First-principles data

Cd2HgZnS4 (space group Cm)
functional: HSE
calculated band gap: 1.72 eV

Ca2PbO4 (calcium plumbate) (space group I4/mmm, no. 139)
functional: GW (G0W0 from r2SCAN)
calculated band gap: 2.76 eV
lab value: Ca2PbO4 (orthorhombic, Pbam): band gap = 2.94 eV (powder)

Ga5CoFe4 (space group P4/mmm, no. 123)
functional: GGA-PBEsol
magnetic moment per atom: 0.25 μB/atom

Hg2Cs2Te3 (space group C2/m, no. 12)
functional: GGA-PBEsol
remark: without LO-TO splitting
highest Γ-point phonon frequency: 142 cm^-1

GeAt2 (space group P63mc, no. 186)
functional: RS-DDH
calculated band gap: 1.73 eV

SiBr3 (hexabromodisilane) (space group R-3, no. 148)
functional: r2SCAN+D3(BJ)
average volume per atom: 33.6 A^3/atom
lab value: SiBr3 (C2/m): volume = 33.76 Å³/atom (173 K, diffraction)

Ru3Ga2B2 (space group Cmmm)
functional: r2SCAN+SOC
calculated band gap: 0.00 eV

Ta3ZrMg5 (space group C2/m, no. 12), C2/m order with 43% unlike pairs
functional: GGA-PBEsol
average volume per atom: 20.2 A^3/atom

Ti2WTa3C6 (space group P-3m1, no. 164), -0.5% uniaxial strain along [11-20]
functional: r²SCAN
N(E) within ~0.4 eV of E_F: 0.314 states/eV per atom
E_strain: 0.401 meV/atom
σ_uniaxial (tensile > 0): -2.586 GPa

LaCa2PO6 (space group P21/c, no. 14)
functional: GGA-PBEsol
conduction-band effective mass: 1.00 m0

2H-molybdenum ditelluride, -0.75% biaxial strain in the (11-20) plane
functional: vdW-DF3-opt2
m_h* (harmonic average over directions): 1.339 m0

MgLa2BaS5 (space group I4/mcm, no. 140), +1% uniaxial strain along [110]
functional: HSE
calculated band gap: 2.32 eV

Ruddlesden–Popper bilayer strontium ruthenate (space group I4/mmm, no. 139), -2% biaxial strain in the (110) plane
functional: HSE
magnetic moment per atom: 0.33 μB/atom

Au4InSb3 (space group Cmmm), -1.5% biaxial strain in the (010) plane
functional: r²SCAN
N(E) within ~0.2 eV of E_F: 0.445 states/eV per atom
E_strain: 5.636 meV/atom
average in-plane stress (tensile positive): -2.654 GPa

K2UO4 (potassium uranate) (space group I4/mmm, no. 139), +3% biaxial strain in the (100) plane
functional: r²SCAN
lowest zone-centre optic mode frequency (negative when imaginary): 88.72 cm^-1
direction-averaged optical dielectric constant: 3.484
mean long-wavelength refractive index: 1.867

BiAu2Se (space group R-3m, no. 166)
functional: rVV10
remark: doubtful: it includes the strain energy of another functional's geometry
enthalpy of formation: 0.04 eV per atom

Mn3Fe2IrSi6 (space group C2/m)
functional: r²SCAN
N(E) within ~0.4 eV of E_F: 0.582 states/eV per atom
G_Hill: 110.9 GPa
Young's modulus (Voigt–Reuss–Hill average): 292.4 GPa
shear sound speed (polycrystalline): 3.692 km s⁻¹
elastic Debye temperature θ_D: 556.1 K

CoSc5 (space group C2/m, no. 12)
functional: GAM
calculated band gap: 0.00 eV

Ga2InBSb4 (space group R3m, no. 160), at 4 GPa
functional: GGA-PBEsol
average volume per atom: 25.5 A^3/atom

Cr3Ti2Sc (space group P4/mmm, no. 123), +2.4% biaxial strain in the (001) plane
functional: SevenNet-l3i5 (machine-learned potential)
E_strain: 9.178 meV/atom
average in-plane stress (tensile positive): 3.946 GPa

manganese aluminum boride MAB phase
functional: GGA-PBEsol
enthalpy of formation: -0.54 eV per atom

PdCo2Se4 (space group P1, no. 1), Cm order
functional: GGA-PBEsol
N(E) within ~0.4 eV of E_F: 0.744 states/eV per atom
energy per atom referenced to the C2/m atomic arrangement: 35.80 meV/atom

C6H12N2Te4Sn (space group C2/c, no. 15)
functional: rVV10
lowest zone-centre optic mode frequency (negative when imaginary): 13.08 cm^-1

ZrHf2O (space group Cc, no. 9), +1% biaxial strain in the (001) plane, other dimensions held
functional: GGA-PBEsol
N(E) within ~0.2 eV of E_F: 0.359 states/eV per atom
E_strain: 3.720 meV/atom
average in-plane stress (tensile positive): 3.425 GPa